Computed values

With r2SCAN, we obtain for tetragonal Zr₂CuAs₄ (zirconium copper arsenide) in #115 (under biaxial strain of +1.5% in the (001) plane, other dimensions fixed) (remark: without LO-TO splitting) a top zone-centre optical mode of 215 1/cm.
With MACE-MPA-0 (machine-learned potential), we obtain for orthorhombic BePb₂S₃ (beryllium lead sulfide) in #71 (remark: without LO-TO splitting) a top zone-centre optical mode of 279 1/cm.
Calculations on monoclinic CH₄ in #15 (under an applied pressure of 8 GPa) with r2SCAN+rVV10 (remark: without LO-TO splitting) yield a top zone-centre optical mode of 3248 1/cm.
With HSE06, we obtain for SnSe3 in P4/mmm (remark: without LO-TO splitting) a top zone-centre optical mode of 175 1/cm.
With PBEsol, we obtain for triclinic CuAl₂SeTe₃ in #1 (remark: without LO-TO splitting) a top zone-centre optical mode of 341 1/cm.
Calculations on rhombohedral MgCdZn₃S₅ (magnesium cadmium zinc sulfide) in #160 (-2% (0001) biaxial strain) with PBEsol (remark: without LO-TO splitting) yield a top zone-centre optical mode of 405 1/cm.
Measurements on unstrained GaAs (F-43m) find a highest zone-centre phonon of 268.2 cm⁻¹ (far-infrared ellipsometry). With PBEsol, we obtain for SC16 GaAs in Pa-3 (+1.5% biaxial strain in the (111) plane) (remark: doubtful: differences from other cells or methods may come from unequal k-meshes, smearings or other settings; without LO-TO splitting) a top zone-centre optical mode of 244 1/cm.
Measurements on TaAs2 (C2/m) find a highest zone-centre phonon of 286 cm⁻¹ (by Raman scattering, on a single crystal). Calculations on tetragonal TaAs₂ (tantalum arsenide) in #129 with PET-OMAD-S (machine-learned potential) (remark: without LO-TO splitting) yield a top zone-centre optical mode of 271 1/cm.
Calculations on monoclinic CaP₃ (calcium phosphide) in #12 with PET-OMat-S (machine-learned potential) (remark: without LO-TO splitting) yield a top zone-centre optical mode of 435 1/cm.
With PET-OMat-S (machine-learned potential), we obtain for rhombohedral RbGeP in #160 (remark: without LO-TO splitting) a top zone-centre optical mode of 329 1/cm.
With PET-OMAD-S (machine-learned potential), we obtain for trigonal SnSi₂Ge₃ in #156 (remark: without LO-TO splitting) a top zone-centre optical mode of 375 1/cm.
With rVV10, we obtain for trigonal HfSSe in #156 (remark: without LO-TO splitting) a top zone-centre optical mode of 308 1/cm.
Calculations on trigonal CsScCdF₆ (cesium scandium cadmium fluoride) in #149 with optB88-vdW (remark: without LO-TO splitting) yield a top zone-centre optical mode of 482 1/cm.
With r2SCAN, we obtain for tetragonal PtS (platinum sulfide) in #131 (under biaxial strain of -4.5% in the (100) plane, other dimensions fixed) (remark: without LO-TO splitting) a top zone-centre optical mode of 555 1/cm.
With r2SCAN, we obtain for orthorhombic HfZrP₂S₂ in #44 (remark: without LO-TO splitting) a top zone-centre optical mode of 421 1/cm.
Calculations on Mo2Pt3Ag3 in Amm2 with PBEsol (remark: without LO-TO splitting) yield a top zone-centre optical mode of 218 1/cm.
With r2SCAN, we obtain for rhombohedral Ga₂AlBAs₄ in #160 (remark: without LO-TO splitting) a top zone-centre optical mode of 639 1/cm.
Calculations on rock-salt MgSe in #225 (strained +3.6% in shear between [110] and [001]) with PET-OMAD-S (machine-learned potential) (remark: without LO-TO splitting) yield a top zone-centre optical mode of 189 1/cm.
With r2SCAN, we obtain for tetragonal Ta-Nb-Co-Al compound TaNbCo₄Al₆ in #139 (remark: without LO-TO splitting) a top zone-centre optical mode of 408 1/cm.
Experiment gives unstrained TaS2 (2H, P63/mmc) a highest zone-centre phonon of 400 cm⁻¹ (Raman spectroscopy). Calculations on 3R-TaS₂ in #160 (+1% (0001) biaxial strain) with r2SCAN+D3(BJ) (remark: without LO-TO splitting) yield a top zone-centre optical mode of 405 1/cm.
With r2SCAN, we obtain for AgScSnS4 in Imma (remark: without LO-TO splitting) a top zone-centre optical mode of 357 1/cm.
With HSE06, we obtain for AuGeAs2 in C2/m (at 20 GPa) (remark: without LO-TO splitting) a top zone-centre optical mode of 259 1/cm.
With PBEsol, we obtain for orthorhombic ScWN₃ (scandium tungsten nitride) in #40 (in the unit cell of YWN₃) (remark: without LO-TO splitting) a top zone-centre optical mode of 944 1/cm.
Calculations on tetragonal Mo-V compound MoV₄ in #87 with MACE-MPA-0 (machine-learned potential) (remark: without LO-TO splitting) yield a top zone-centre optical mode of 266 1/cm.